Simulation summary

Task: estimate the PBE result for neutral C in an interstitial position (Cᵢ) in R8 Si (32-atom cell, chemical potentials of the pure elements).
Answer: ΔEf 2.32 eV

Q: What does WC give for the (001) surface plane of TaNb₂Al₉ in Immm (17.2 Å slab)?
A: The density of states within about 0.2 eV of the Fermi energy is 0.336 states/eV per atom.

Task: estimate the PBE+D3(BJ) result for the (100) surface of Al5P4As in Imm2 (5.8 Å film).
Answer: electron affinity (EA) 5.07 eV

Task: estimate the HSE06@PBE result for the (110) surface plane of rock-salt TlBr (9.3 Å slab).
Answer: theoretical band gap 3.43 eV
When bulk TlBr (Pm-3m) is measured, the band gap is 2.66 eV (indirect).

Task: estimate the PBE+D3(BJ) result for the (001) surface of rock-salt YbS in Fm-3m (17.0 Å film) (remark: 4f levels left out).
Answer: electron affinity (EA) 3.08 eV

Q: What does HSE06@PBE give for a (110)-oriented film of BeSnP₂ (with a thickness of about 10 Å, orientation given in the ordered crystal's own axes)?
A: The ionization energy is 5.61 eV.

Task: estimate the PBEsol result for the (100) surface of Pd2GeSi in Pmn21 (3.5 Å film).
Answer: workfunction 4.81 eV

Task: estimate the AM05 result for the (101̄0) surface plane of Zr₂AlN in P6₃/mmc (8.4 Å slab).
Answer: density of states within about 0.2 eV of the Fermi energy 0.681 states/eV per atom

Q: What does PW91 give for a neutral O vacancy (next to 6 Zn) in MgZn3O4 in Pm-3m (32-atom cell)?
A: The theoretical max. energy gap near EF is 1.602 eV and the theoretical highest occupied to lowest unoccupied eigenvalue gap is 1.602 eV.
In the lab, Mg0.25Zn0.75O (alloy, wurtzite, P63mc) shows a band gap of 3.8 eV (film, 300 K, optical absorption).

Task: estimate the PBEsol result for the (001) surface plane of KFeCl₃ in Pnma (14.2 Å slab).
Answer: ionization energy 4.06 eV

Q: What does PBEsol give for neutral F in an interstitial position (Fᵢ) in In₃GaAl₂N₆ in P3m1 (simulation box of 36 atoms) (remark: doubtful: the moment doesn't fit the electron count, so bands are partly filled on this k-mesh)?
A: The theoretical max. energy gap near EF is 0.549 eV and the theoretical highest occupied to lowest unoccupied eigenvalue gap is 0.000 eV.

Task: estimate the LAK result for the (001) surface plane of scheelite-type YAsO₄ (11.1 Å slab).
Answer: ionization energy 7.76 eV

Task: estimate the PBE result for a neutral native N interstitial (Nᵢ) in θ-TaN in P6̄m2 (simulation box of 36 atoms).
Answer: density of states within about 0.4 eV of the Fermi energy 0.108 states/eV per atom

Q: What does PBEsol give for the (010) surface plane of Sb₄Se₃Te₃ in C2/m (8.3 Å slab)?
A: The surface formation energy is 0.34 J/m2.

Q: What does PBE give for P at the O position (P_O) (next to 1 Nb) in B-Nb₂O₅ in C2/c (1 out of 20) (remark: doubtful)?
A: The net spin magnetisation per cell is 0.500 Bohr magnetons and the maximum atom-resolved spin moment is 0.082 Bohr magnetons.

Task: estimate the LAK result for the (112̄0) surface plane of ScTlSe₂ in R3̄m (7.8 Å slab).
Answer: electron affinity (EA) 3.38 eV